Calculated properties

Fe<sub>8</sub>NiRh<sub>3</sub> (P4/mmm), start: PBEsol
functional: G0W0 from PBEsol
excited-electron lifetime at 2 eV from one-shot GW on top of PBEsol: 2.4 fs
electron IMFP at 2 eV from PBEsol-based G0W0: 0.9 nm
G0W0/PBEsol hot-hole lifetime at 2 eV: 3.4 fs
hole inelastic mean free path at 2 eV (G0W0 on top of PBEsol): 0.5 nm
electron IMFP at 5 eV from PBEsol-based G0W0: 1.2 nm
PBEsol-based G₀W₀ electron inelastic mean free path ratio (majority over minority spin) at 2 eV: 30.3

GeSrZn<sub>4</sub> (P-6m2)
functional: G0W0 from r2SCAN
inelastic lifetime τ of 2 eV electrons in the G0W0 approximation: 9.0 fs
electron λ<sub>inel</sub> (2 eV, G₀W₀): 7.6 nm
electron λ<sub>inel</sub> (5 eV, G₀W₀): 1.7 nm
G0W0 hole lifetime at 2 eV: 6.5 fs
hole IMFP at 2 eV (G0W0): 5.3 nm

rock-salt CaO (Fm-3m)
functional: r2SCAN, at 300 K with vibrations
mean atomic volume at T = 300 K (r²SCAN, lattice vibrations included): 13.98 Å³/atom
expt.: volume 13.97 Å³/atom (293 K, diffraction)

HfAlSi (Cmcm)
functional: DFT (r2SCAN)
crystallographic density D<sub>x</sub>: 7.63 g/cm^3
energy relative to competing phases: 87 meV/atom
DOS(E<sub>F</sub>): 0.40 per eV per atom

NTa<sub>2</sub>Zr (P4/nmm)
functional: the Boltzmann equation for a metal (r2SCAN, scaled by Ziman's formula, with PBEsol's spin-orbit correction)
Ziman resistivity ρ<sub>e</sub>-ph at T = 77 K (r²SCAN plus SOC correction, if any): 6.14 μΩ·cm

β′-molybdic anhydride
functional: DFT (r2SCAN)
electronic contribution to the dielectric constant: 5.48
lowest zone-center optical phonon frequency: 40 cm⁻¹
maximum zone-center phonon frequency with LO-TO splitting: 1028 cm⁻¹
average frequency ω<sub>avg</sub> of the polar lattice vibrations: 76 cm⁻¹
expt.: MoO3 (Pnma): electronic permittivity 5 (300 K, average over directions)

Cl<sub>3</sub>NSc<sub>3</sub> (I4<sub>1</sub>32)
functional: r2SCAN, from the Fermi surface
average plasma frequency: 2.06 eV

Zr3TiN4 (P-3m1), (10-10) surface
functional: DFT (r2SCAN)
surface energy σ: 1.91 J/m2

Cu<sub>3</sub>GaNi<sub>2</sub>Zn<sub>4</sub> (111) surface (P4/mmm), nonmagnetic calculation
functional: DFT (r2SCAN)
remark: perhaps lowered by a distortion
surface energy σ: 1.46 J/m2

Li2MgSiTe4 (I-4, no. 82)
functional: DFT (r2SCAN)
G-modulus: 12 GPa
tensile modulus: 30 GPa

BaCa2MgCd5AsP5 (Cm)
functional: hybrid DFT (HSE06)
computed direct band gap: 1.56 eV
computed E<sub>g</sub>^SOC: 1.52 eV

Ge<sub>3</sub>Mn<sub>3</sub>V<sub>2</sub> (P6<sub>3</sub>/mcm)
functional: DFT (r2SCAN)
net magnetization: 1.24 Bohr magnetons per atom

O<sub>15</sub>SrV<sub>10</sub> (Cmce)
functional: r2SCAN+U
cell volume per atom: 10.7 Å³/atom
expt.: volume 10.29 Å³/atom (diffraction)

palladium disulfide (PdS<sub>2</sub>) (C2/c), temperature: 600, bands: hse06, carriers: electrons, doping: 19
functional: strained cells' stresses (r2SCAN+rVV10)
longitudinal elastic modulus (AMSET input): 120 GPa

KV3Si2O9 (P63/mmc)
functional: r2SCAN+U
formation energy from the elements: -2.75 eV per atom

Mo<sub>2</sub>N<sub>3</sub>Na (P6<sub>3</sub>/mmc)
functional: r2SCAN+rVV10
cell volume per atom: 10.4 Å³/atom

ErCl3 (C2/m)
functional: DFT (r2SCAN)
G-modulus: 8 GPa
tensile modulus: 21 GPa

GePtS (P2<sub>1</sub>3)
functional: G0W0 from r2SCAN, with spin-orbit coupling where it matters, at 300 K
DOS mass of electrons m<sub>de</sub> from G0W0 quasiparticle bands: 6.46 m_e

BaC<sub>6</sub> (P6<sub>3</sub>/mmc)
functional: DFT (r2SCAN)
line resistivity at 8 nm linewidth and 300 K (square cross-section, r2SCAN): 15.4 μΩ·cm

Y4N3Br (P3m1)
functional: r2SCAN+rVV10
crystallographic density D<sub>x</sub>: 5.87 g/cm^3
energy relative to competing phases: 59 meV/atom
E<sub>coh</sub> per atom: 5.99 eV per atom
DOS(E<sub>F</sub>): 0.25 per eV per atom

HfN<sub>2</sub>Sc (P4/mmm)
functional: DFT (r2SCAN)
net magnetization: 0.00 Bohr magnetons per atom

AuGaO<sub>2</sub> (P6<sub>3</sub>/mmc)
functional: r2SCAN+rVV10
G-modulus: 60 GPa
tensile modulus: 163 GPa

TlCu2TaTe4 (C2), temperature: 600, bands: hse06, carriers: holes, doping: 19
functional: perturbation theory (r2SCAN)
high-frequency dielectric constant ε<sub>∞</sub> used in the AMSET calculation: 8.9

GaGe<sub>2</sub>LiN<sub>4</sub> (I-4)
functional: DFT (r2SCAN)
B<sub>0</sub>: 169 GPa

MgSe<sub>8</sub>Zn<sub>7</sub> (F-43m)
functional: a model fitted to full electron-phonon transport (PBEsol, on bands fitted to HSE06's)
n-type PF_max: 5 μW/(cm K²)

LuTe<sub>2</sub> (P-3m1)
functional: r2SCAN+D4, from the Fermi surface
average plasma frequency: 3.73 eV

LuO<sub>6</sub>TaV<sub>2</sub> (R3)
functional: r2SCAN+U
maximum local moment m<sub>max</sub>: 2.16 μ_B
volume magnetization μ<sub>0M</sub>: 0.00 T
energetic preference for ferromagnetism over the lowest-lying alternative ordering: -32 meV per magnetic atom

MgAl2Ge2 (P-3m1)
functional: r2SCAN+rVV10
cell volume per atom: 19.5 Å³/atom

LiPbZrVO6 (R3)
functional: hybrid DFT (HSE06)
computed bandgap energy: 2.68 eV

Li<sub>7</sub>Si<sub>2</sub> (P-3m1), spin-orbit: if heavy
functional: DFT (r2SCAN)
r2SCAN electron-phonon resistivity at 300 K in the lowest-resistivity direction, including any SOC correction: 19.61 μΩ·cm
resistivity anisotropy ρ<sub>max</sub>/ρ<sub>min</sub> (r2SCAN, with any spin-orbit correction): 1.87
ρ<sub>ph</sub>(77 K) from Ziman's resistivity formula: 2.22 μΩ·cm
r2SCAN phonon-limited temperature coefficient of resistivity α at 300 K with any correction for spin-orbit coupling: 0.416 % per K
Drude relaxation time at 300 K (r2SCAN, with any spin-orbit correction): 14.8 fs
unscreened plasma frequency (r2SCAN, spin-orbit corrected where applicable): 3.78 eV

Cd<sub>2</sub>O<sub>6</sub>PbTi (R3)
functional: r2SCAN, averaged at 300 K, over all directions
avg. m<sub>h</sub>*: 2.15 m_e

InRhZr (P-62m)
functional: DFT (r2SCAN)
line resistivity at 8 nm linewidth and 300 K (square cross-section, r2SCAN): 94.7 μΩ·cm